Simulation summary

* C14 ScFe2 in P63/mmc, +2% biaxial strain in the (0001) plane: PBEsol density of states within about 0.4 eV of the Fermi level 0.948 states/eV per atom, spin polarisation near the Fermi level 5.65 %, largest spin moment on one atom 1.612 μB, energy relative to the unstrained cell 8.743 meV/atom, mean in-plane stress, positive in tension 5.270 GPa
* ordered Cd0.5Zn0.5S in R3m, rhombohedral: WC computed smallest direct gap 1.408 eV
* Pb2TiSiO6 in Fm-3m, cubic: PW91 (remark: doubtful: it includes the strain energy of another functional's geometry) formation energy -2.08 eV per atom
* CuGaS2 in P4/mmm, tetragonal, -2.4% strain applied along the [001] axis: PBE+D3(BJ) volume 15.3 Å³ per atom; vs experiment: unstrained CuGaS2 (I-42d): volume 18.72 Å³/atom (diffraction)